AlO3Sb (No. 160) by MACE-MPA-0 (machine-learned potential) => mean atomic volume 12.1 Å³/atom
CoFe2Ni (No. 123) by MACE-MPA-0 (machine-learned potential) => mean atomic volume 11.7 Å³/atom
Bi2Ca2S7 (No. 74) by MACE-MPA-0 (machine-learned potential) => mean atomic volume 25.3 Å³/atom
dizirconium silicide (Zr2Si) (No. 194) by OFR2 => mean atomic volume 18.6 Å³/atom [observed: Zr2Si (I4/mcm): volume 19.29 Å³/atom (diffraction)]
AlO3Si (No. 162) by r²SCAN => mean atomic volume 10.7 Å³/atom
C5H5BrClN (No. 29), pressurized to 2 GPa by PET-OMat-S+D3(BJ) (machine-learned potential) (remark: doubtful: it relaxed to a cell whose proportions differ from the given one's by over 8%) => mean atomic volume 11.1 Å³/atom [observed: C5H5BrClN (Pca21) at ambient pressure: volume 12.89 Å³/atom (297 K, diffraction)]
NbSnTi2 (No. 63) by r²SCAN => mean atomic volume 18.0 Å³/atom
As2CuSb (No. 122), (001) in-plane biaxial strain of -3% by SevenNet-0 (machine-learned potential) (remark: doubtful: it relaxed to a cell whose proportions differ from the given one's by over 8%) => mean atomic volume 24.6 Å³/atom
BrC3N (No. 11), pressurized to 2 GPa by HSE06+D3 => mean atomic volume 17.1 Å³/atom
La3O6Sc2Y (No. 12), +0.5% strain applied along the [001] axis by GGA-PBEsol => mean atomic volume 19.5 Å³/atom
CHfNbSb (No. 164) by GGA-PBEsol => mean atomic volume 16.2 Å³/atom
ordered W0.5Mo0.5PAs (No. 8), (010) in-plane biaxial strain of +1.5% by r²SCAN => mean atomic volume 16.2 Å³/atom
ilmenite-type ZnGeO3 (R-3) by rigid-ion Morse (force field) => mean atomic volume 9.7 Å³/atom
Mo2VPtSe8 (P2/m), at 2 GPa by GFN1-xTB (tight binding) (remark: doubtful: it relaxed to a cell whose proportions differ from the given one's by over 8%) => mean atomic volume 18.7 Å³/atom
ordered Zr0.2Ti0.8Se2 (No. 164), pressurized to 4 GPa by GFN1-xTB (tight binding) (remark: doubtful: it relaxed to a cell whose proportions differ from the given one's by over 8%) => mean atomic volume 18.9 Å³/atom
tungsten(VI) oxide (WO3) (No. 113), (110) in-plane biaxial strain of +1.5% by HSE => mean atomic volume 14.1 Å³/atom [observed: unstrained WO3 (P21/c): volume 13.24 Å³/atom (diffraction)]
GeI3 (No. 148), (10-10) in-plane biaxial strain of +1.5% by PET-OMAD-S+D3(BJ) (machine-learned potential) => mean atomic volume 37.6 Å³/atom
In4Pt (No. 229) by r²SCAN => mean atomic volume 25.1 Å³/atom
CSe (No. 62) by HSE06+D3 => mean atomic volume 32.9 Å³/atom
In2SnI6 (R3) by HSE06+D3 => mean atomic volume 46.1 Å³/atom
Co2GePSr (No. 42), Fmm2-ordered by MACE-MPA-0 (machine-learned potential) => mean atomic volume 17.4 Å³/atom
magnetite (ferroferric oxide), +2% strain applied along the [110] axis by GGA-PBEsol => mean atomic volume 10.1 Å³/atom [observed: unstrained Fe3O4 (Fd-3m): volume 10.57 Å³/atom (diffraction)]
HfInNb2 (No. 123) by OFR2 => mean atomic volume 19.1 Å³/atom
As6In7N (No. 160), (0001) in-plane biaxial strain of +1.6% by MACE-MPA-0 (machine-learned potential) => mean atomic volume 28.2 Å³/atom
Fe2MoPt3 (No. 123), (001) in-plane biaxial strain of -2.4% by MACE-MPA-0 (machine-learned potential) => mean atomic volume 14.1 Å³/atom
BiAs7S12 (Pm), +0.8% biaxial strain in the (010) plane by PET-OMAD-S+D3(BJ) (machine-learned potential) => mean atomic volume 19.9 Å³/atom
W4Mo3 (R-3m), -1.2% biaxial strain in the (0001) plane by HSE => mean atomic volume 15.4 Å³/atom
S4Se2SnTa2 (No. 156) by rev-vdW-DF2 => mean atomic volume 21.5 Å³/atom
MoN3Zr4 (No. 194) by MACE-MPA-0 (machine-learned potential) => mean atomic volume 14.0 Å³/atom
S7Sn3TeZr (No. 156), +1.6% strain applied along the [1-100] axis by rev-vdW-DF2 => mean atomic volume 24.2 Å³/atom
C3Si (Pmma), +4.5% biaxial strain in the (001) plane by r²SCAN => mean atomic volume 8.6 Å³/atom
Sc2Ag2Cu2InSn (P-4m2) by GGA-PBEsol => mean atomic volume 17.3 Å³/atom